With PBE+D3(BJ), we obtain for ordered NbS₁.₇₅Se₀.₂₅ (space group Cm) an atomic volume of 19 A^3/atom.
Calculations on Pd₂Fe₃ (space group R-3m) with GGA-PBEsol yield a magnetization M of 1.8 μB/atom.
With rVV10, we obtain for VTiTe₄ (space group P2/m) a magnetization M of 0.2 μB/atom.
With DFT-LDA, we obtain for ZnSiN2 (space group P3m1) a Debye characteristic temperature from elastic data of 691.1 K.
Calculations on gamma-Si3N4 (space group Fd-3m) with PBE+D3 (remark: doubtful: it includes the strain energy of another functional's geometry) yield a formation energy per atom of -1.1 eV/atom. Experiment gives it a formation enthalpy of -776 kJ/mol, or -1.149 eV/atom (powder, oxide melt drop solution calorimetry).
Calculations on a nanosheet of Hf₃S₂Se₂Te₂ (under an in-plane biaxial strain of +1%) with MACE-MPA-0 (machine-learned potential) yield a strain energy per atom of 1.639 meV per atom and an average in-plane stress (tensile positive) of 0.624 N/m.
With GFN1-xTB (tight binding), we obtain for ordered In₀.₂₅Ga₀.₇₅P (space group R3m) (+1.2% [1-100] uniaxial strain) an atomic volume of 23 A^3/atom.
With DFT-LDA, we obtain for CoAl (space group R-3m) (AFM, alternating (11-20) planes) a magnetization M of 0.0 μB/atom.
With r²SCAN, we obtain for a sheet of Zr2TaNbS4Se4 (remark: doubtful) an electronic density of states near the Fermi level (within about 0.2 eV) of 0.465 states/eV per atom.
With PBE+U, we obtain for V₂Pb₂O₆F (space group P1) a formation energy per atom of -2.2 eV/atom.
With WC, we obtain for Cu₂NiIn (space group F-43m) an atomic volume of 13 A^3/atom.
With PET-OMat-S (machine-learned potential), we obtain for TaHfN₂ (space group P4/mmm) a formation energy per atom of -1.4 eV/atom.
With PET-OMat-S (machine-learned potential), we obtain for IrAg (space group P-6m2) a formation energy per atom of 0.4 eV/atom.
With r²SCAN, we obtain for PbSe₂O₅ (space group P2₁/c) (-0.5% [010] uniaxial strain) a longest Se–neighbour distance in the first coordination sphere of 1.855 Å and an average transverse strain of 0.106 %.
Calculations on Pd₃PtGe₂Sn₂ (space group Pm) with r²SCAN (remark: doubtful: it includes the strain energy of another functional's geometry) yield a formation energy per atom of -0.5 eV/atom.
Calculations on ordered W₀.₅Mo₀.₅Si₂ (space group P2) ((010) biaxial strain, ε = +1.6%) with SevenNet-0 (machine-learned potential) yield an atomic volume of 14 A^3/atom.
With GGA-PBEsol, we obtain for MnFe2Ni9 (space group P4/mmm) (+0.5% biaxial strain in the (001) plane) an a of 3.513 Å, a c-axis length of 10.43 Å, a ρ_calc of 8.966 g/cm3, a ⟨d_NN⟩ of 2.458 Å, a d_min(Mn–first shell) of 2.484 Å and a longest Mn–neighbour distance in the first coordination sphere of 2.495 Å.
With PBE+D3(BJ), we obtain for BaCu₂Se₂ (space group I4/mmm) (remark: doubtful: it includes the strain energy of another functional's geometry) a formation energy per atom of -0.8 eV/atom.
Calculations on ordered Mg₀.₅Zn₀.₅O (space group P3m1) with GGA-PBE yield a min. optical phonon freq. at Γ (imag. as negative) of 92.54 cm^-1.
With GGA-PBE, we obtain for Mn₂OS (space group R-3m) a formation energy per atom of -0.9 eV/atom.
With GGA-PBEsol, we obtain for Cu2ScAlO4 (space group P2/m) a static dielectric constant κ of 12.
Calculations on InScAl2N4 (space group P3m1) with PET-MAD-S 1.6 (machine-learned potential) yield an incompressibility of 168 GPa.
With optB88-vdW, we obtain for orthorhombic BaH₂ (+2.4% [100] uniaxial strain) a calculated electronic band gap of 3.1 eV.
Calculations on Al₂B₃N₄Sb (space group Cm) with DFT-LDA (remark: doubtful: it includes the strain energy of another functional's geometry) yield a formation energy per atom of -0.9 eV/atom.